First-principles data

Q: What does DFT (r2SCAN) give for a freestanding sheet of ordered WSe1.5Te0.5 (uniaxial strain ε_yy = +0.75%, y in-plane and ⊥ shortest lattice vector) (remark: doubtful)?
A: The ionization energy is 5.40 eV.

Q: What does GFN1-xTB (tight binding) give for CSi3 (space group R3m)?
A: The bulk modulus is 113 GPa.

Q: What does DFT-PBE give for Co5Pd3Pb2Ge2 (space group Pmm2) (at 4.5 GPa)?
A: The net moment is 0.22 μB/atom.

Task: estimate the DFT (r2SCAN) result for a sheet of GeTe.
Answer: electron affinity 3.30 eV

Task: estimate the MACE-MPA-0 (machine-learned potential) result for ordered Ge0.5Sn0.5O2 (space group Cmmm).
Answer: bulk modulus 190 GPa

Task: estimate the PW91 result for defect chalcopyrite ZnGa2Se4 (space group I-4).
Answer: calculated smallest direct gap 1.354 eV
Experiment gives it a band gap of 2.2 eV (defect chalcopyrite, 298 K, approximate).

Q: What does PBE+D3(BJ) give for AuHg3O2 (space group Pmma)?
A: The volume is 18.8 Å³/atom.

Q: What does DFT-PBE give for Ba2FeTaO6 (space group P4/mmm)?
A: The lattice constant a is 4.035 Å, the lattice constant c is 8.536 Å, the density is 7.258 g/cm³ and the mean distance to the nearest neighbour is 2.164 Å.

Task: estimate the rev-vdW-DF2 result for VSnPtSe6 (space group P3m1) (+1% equibiaxial strain in (0001)).
Answer: strain normal to the (0001) plane -1.300 %

Q: What does MACE-MPA-0 (machine-learned potential) give for SrCaHfIrO6 (space group I-4) (uniaxially strained by +0.75% along [100])?
A: The volume is 12.9 Å³/atom.

Task: estimate the DFT-PBEsol result for LaSc2S4I (space group P4/mmm) (-3% uniaxial strain along [100]).
Answer: lattice constant c 10.53 Å, density 3.396 g/cm³, mean distance to the nearest neighbour 2.572 Å, shortest distance from Sc to its first shell of neighbours 2.454 Å, longest distance from Sc to its first shell of neighbours 2.798 Å and mean transverse strain 1.199 %

Q: What does PET-OMAD-S (machine-learned potential) give for Zr6GaAl5 (space group C2/m)?
A: The bulk modulus is 103 GPa.

Task: estimate the r2SCAN+D4 result for In6Se5S (space group Cm).
Answer: hole mass (harmonic mean over directions) 0.239 m_e

Task: estimate the DFT-PBE result for a freestanding sheet of PbSiAs2 (remark: doubtful).
Answer: electron affinity 3.62 eV

Q: What does PET-MAD-S 1.6+D3(BJ) (machine-learned potential) give for AlN (aluminum nitride) (space group Fm-3m)?
A: The energy relative to the wurtzite structure is 122.8 meV/atom.

Q: What does GFN1-xTB (tight binding) give for ordered In0.5Ga0.5P (space group P3m1) (+1.6% equibiaxial strain in (0001)) (remark: without LO-TO splitting)?
A: The top optical phonon is 333 cm-1.
As measured, unstrained In0.5Ga0.5P (alloy, F-43m) has a highest zone-centre phonon of 372 cm⁻¹ (infrared transmission).